Computed values

Compound & experimental value & Method & Calculated band gap [eV] \\
\hline
L12 Ni3In & Ni3In (P63/mmc): band gap = 0 eV (a metal, no gap) & r²SCAN-L & 0.0 \\